{"formula": "RuSn on an amorphous ZrO2 substrate", "xc": "DFT (r2SCAN)", "remark": "a learned potential made the glass", "metal work function after separation from the dielectric [eV]": 4.38, "work of adhesion Wad for rigid separation [J/m²]": 0.403}
{"formula": "cubic Rb2Te(111)/hexagonal WSe2(0001) interface, coincidence cell 2", "xc": "r2SCAN+rVV10", "W_sep [J/m²]": 0.220, "smallest cross-interface atomic separation [Å]": 3.40, "interface dipole barrier [eV]": -0.891}
{"formula": "face-centered cubic Ag(100)/zircon-type HfSiO4(110) interface", "xc": "r2SCAN+rVV10", "remark": "this method failed a lab check: work of separation", "W_sep [J/m²]": 0.559}
{"formula": "rhombohedral NaInSe2(10-14)/tetragonal AlGaAs2(100) [zincblende (110)] interface", "xc": "r2SCAN+rVV10 with HSE06 band edges", "valence-band edge of NaInSe2 above that of AlGaAs2 [eV]": -1.47, "conduction-band edge of NaInSe2 above that of AlGaAs2 [eV]": -1.43}
{"formula": "I222 Ag2BaSnSe4(010) on R-3m Ba2NF(01-12), fit 2", "xc": "r2SCAN+rVV10 with HSE06 band edges", "valence-band edge of Ag2BaSnSe4 above that of Ba2NF [eV]": -0.136, "conduction-band edge of Ag2BaSnSe4 above that of Ba2NF [eV]": -1.10}
{"formula": "perovskite LaRhO3(001)/cubic GaAs(110) interface", "xc": "r2SCAN+rVV10 with HSE06 band edges", "valence-band edge of LaRhO3 above that of GaAs [eV]": -0.892, "conduction-band edge of LaRhO3 above that of GaAs [eV]": -0.0518}
{"formula": "WSi2 on Si(110), with segregated Te", "xc": "DFT (r2SCAN)", "interface energy [J/m²]": 1.81}
{"formula": "Pnma BaCO3(001) on I-42d CuAlSe2(101)", "xc": "r2SCAN+rVV10", "W_sep [J/m²]": 0.617, "smallest cross-interface atomic separation [Å]": 1.79, "interface dipole barrier [eV]": -1.99}
{"formula": "PbTiO3/K0.5Ag0.5Ta0.75Sb0.25O3 on K0.5Ag0.5Ta0.75Sb0.25O3(001)", "xc": "a dielectric-dependent hybrid with spin–orbit coupling", "remark": "this method failed a lab check: barrier for electrons", "conduction-band edge of K0.5Ag0.5Ta0.75Sb0.25O3 above that of PbTiO3 [eV]": 0.335}
{"formula": "orthorhombic InBr(010)/cubic Si(111) interface", "xc": "r2SCAN+rVV10 with HSE06 band edges", "valence-band edge of InBr above that of Si [eV]": 0.0792, "conduction-band edge of InBr above that of Si [eV]": 0.269}
{"formula": "BN/Mo0.75W0.25Se2 heterobilayer", "xc": "r2SCAN+rVV10 with HSE06 band edges", "remark": "this method failed a lab check: barrier for holes", "valence-band edge of Mo0.75W0.25Se2 above that of BN [eV]": 1.19}
{"formula": "delafossite CuCrO2(1-102)/monoclinic Ga2O3(100) interface", "xc": "r2SCAN+rVV10 with HSE06 band edges", "valence-band edge of CuCrO2 above that of Ga2O3 [eV]": 2.20, "conduction-band edge of CuCrO2 above that of Ga2O3 [eV]": 1.29}
{"formula": "cuprite Cu2O(110)/cubic GaSb(110) interface", "xc": "r2SCAN+rVV10 with HSE06 band edges", "valence-band edge of Cu2O above that of GaSb [eV]": -0.924, "conduction-band edge of Cu2O above that of GaSb [eV]": 0.414}
{"formula": "Rh(001)/bixbyite-type In2O3(110) interface", "xc": "r2SCAN+rVV10 with HSE06 band edges", "electron barrier height [eV]": -0.0686}
{"formula": "tetragonal ScPO4(100)/tetragonal CuInSe2(101) interface", "xc": "r2SCAN+rVV10 with HSE06 band edges", "valence-band edge of ScPO4 above that of CuInSe2 [eV]": -3.49, "conduction-band edge of ScPO4 above that of CuInSe2 [eV]": 2.48}
{"formula": "orthorhombic SrZnO2(001)/tetragonal MnF2(101) interface", "xc": "r2SCAN+rVV10 with HSE06 band edges", "valence-band edge of SrZnO2 above that of MnF2 [eV]": -0.192, "conduction-band edge of SrZnO2 above that of MnF2 [eV]": -1.15}
{"formula": "I-42d CuInS2(110) on Pnma Sb2S3(100)", "xc": "r2SCAN+rVV10 with HSE06 band edges", "valence-band edge of CuInS2 above that of Sb2S3 [eV]": 0.609, "conduction-band edge of CuInS2 above that of Sb2S3 [eV]": 0.0127}
{"formula": "I4/mmm KrF2(101) on Pm-3m CsCl(110), fit 3", "xc": "r2SCAN+rVV10 with HSE06 band edges", "valence-band edge of KrF2 above that of CsCl [eV]": -2.71, "conduction-band edge of KrF2 above that of CsCl [eV]": -4.66}
{"formula": "tetragonal ZrO2(101) contacted by orthorhombic Ni3B(001)", "xc": "r2SCAN+rVV10 with HSE06 band edges", "remark": "this method failed a lab check: a barrier's change between two metals on one substrate", "electron barrier height [eV]": 1.92, "hole barrier height [eV]": 3.77}
{"formula": "CoSi2(111)/MoS2 monolayer contact", "xc": "r2SCAN+rVV10 with HSE06 band edges", "remark": "this method failed a lab check: a barrier's change between two contacts, against spectra", "electron barrier height [eV]": 0.987, "hole barrier height [eV]": 1.09}
{"formula": "mullite-type Bi2Al4O9(010)/orthorhombic Sb2S3(100) interface", "xc": "r2SCAN+rVV10 with HSE06 band edges", "valence-band edge of Bi2Al4O9 above that of Sb2S3 [eV]": -1.46, "conduction-band edge of Bi2Al4O9 above that of Sb2S3 [eV]": 0.618}
{"formula": "cubic double perovskite Sr2AlSbO6", "xc": "DFT (r2SCAN)", "ion-clamped dielectric constant (r²SCAN)": 3.64}
{"formula": "I4/mmm La2BiO2(103) on P63/mmc Mg(0001)", "xc": "r2SCAN+rVV10", "W_sep [J/m²]": 1.00, "smallest cross-interface atomic separation [Å]": 2.00, "work function of La2BiO2 minus that of Mg [eV]": -0.350}
{"formula": "hexagonal MoC(10-10)/cubic MgSe2(100) interface", "xc": "r2SCAN+rVV10", "remark": "this method failed a lab check: work of separation", "W_sep [J/m²]": 1.17}
{"formula": "Sr2CaMoO6", "sg": "P21/c", "xc": "DFT (r2SCAN)", "mean atomic volume [Å³ per atom]": 14, "experiment": "volume 13.79 Å³/atom (diffraction)"}
{"formula": "NaNi4Cd8", "sg": "#139", "xc": "DFT (r2SCAN)", "shear modulus [GPa]": 34, "E-modulus [GPa]": 90}
{"formula": "Ir3Ru on an amorphous Al2O3 substrate", "xc": "r2SCAN with HSE06 band edges", "remark": "a learned potential made the glass; doubtful", "hole barrier height [eV]": 3.37}
{"formula": "TiN on CdZnTe2(001)", "xc": "r2SCAN with HSE06 band edges", "remark": "this method failed a lab check: a barrier's change between two contacts on one III–V crystal; this method failed a lab check: a barrier's change between two nitrides or other such compounds on Si or Ge", "electron barrier height [eV]": 0.584, "hole barrier height [eV]": 0.893}
{"formula": "orthorhombic CuSbS2(001)/cubic NaCl(100) interface", "xc": "r2SCAN+rVV10 with HSE06 band edges", "valence-band edge of CuSbS2 above that of NaCl [eV]": 1.64, "conduction-band edge of CuSbS2 above that of NaCl [eV]": -3.41}
{"formula": "face-centered cubic Ag(110)/orthorhombic Sr2SnS4(010) interface", "xc": "r2SCAN+rVV10", "smallest cross-interface atomic separation [Å]": 2.53, "interface dipole barrier [eV]": 1.03}
{"formula": "hexagonal Cr2AlC(0001)/β-In2S3(001) interface", "xc": "r2SCAN+rVV10", "smallest cross-interface atomic separation [Å]": 2.24, "interface dipole barrier [eV]": -0.399}
{"formula": "Lu3Si5/Si(111) Schottky contact", "xc": "DFT (r2SCAN)", "interface energy [J/m²]": 0.314}